DFT results

Ta₂V₀.₀₈₃Ni₀.₉₁₇O₆ (P4₂/mnm), randomly substituted solid solution by r2SCAN+U -> volume 11.3 Å³ per atom
BaCuP (P63/mmc) by r2SCAN -> volume 23.3 Å³ per atom
Sr₂V₀.₄₆₇Co₀.₅₃₃O₄ (I4/mmm), randomly substituted solid solution by r2SCAN+U (remark: One of its two starts of the spins gave no result, and may have been far lower, so its energies are only upper limits) -> volume 13.3 Å³ per atom
Bi2GeS4 (Pnma) by r2SCAN+rVV10 -> volume 24.6 Å³ per atom
Bi₂Fe₂Al₂O₉ (Pbam), randomly substituted solid solution by r2SCAN+U -> volume 12.8 Å³ per atom
Nb₂PbTl₂O₇ (C2/m) by r2SCAN+rVV10 -> volume 15.0 Å³ per atom
Ni2Hf0.75Ta0.25Al (Fm-3m), random alloy by r2SCAN -> volume 13.6 Å³ per atom
AlIn₃Cu₄Se₈ (P1) by r2SCAN -> volume 23.8 Å³ per atom
orthorhombic MnPrO₃ by r2SCAN -> volume 11.9 Å³ per atom [experiment: volume 12.01 Å³/atom (diffraction)]
TaS₂ (R3̄m) by r2SCAN+rVV10 -> volume 19.7 Å³ per atom [experiment: TaS2 (Fmm2): volume 35.06 Å³/atom (diffraction)]
(Lu₀.₉Bi₀.₁)₂Sn₂O₇ (Fd3̄m), randomly substituted solid solution by r2SCAN -> volume 12.5 Å³ per atom
V₀.₂₃₈Ti₀.₇₆₂Te₂ (P3̄m1), randomly substituted solid solution by r2SCAN+rVV10 -> volume 27.0 Å³ per atom
α-SnSe (Pnma) by r2SCAN+rVV10 -> volume 27.2 Å³ per atom [experiment: SnSe (Fm-3m): volume 27.27 Å³/atom (diffraction)]
Ta0.222Nb0.778Ge2 (P6222), random alloy by r2SCAN -> volume 16.1 Å³ per atom
NiTi₀.₂₅Mn₀.₇₅O₃ (R3̄), randomly substituted solid solution by r2SCAN+U -> volume 9.6 Å³ per atom
TiSc₃Co₄Ge₇ (I4/mmm), randomly substituted solid solution by r2SCAN -> volume 14.7 Å³ per atom